Compound & Symmetry & Method & Result & expt. \\
\hline
Zr$_2$N$_2$O & I4/mmm, tetragonal & DFT (PBEsol) & G$_H$ 38.63 GPa; VRH Young's modulus 107.1 GPa; Poisson's ratio ν$_H$ in the Hill approximation 0.386; polycrystalline longitudinal sound velocity 6.976 km/s; S-wave velocity of the polycrystalline material 3.002 km/s & - \\
TiS & P6$_3$/mmc, hexagonal & DFT (r2SCAN) & mean atomic volume 14.9 Å^3/atom & volume 15.18 Å³/atom (diffraction) \\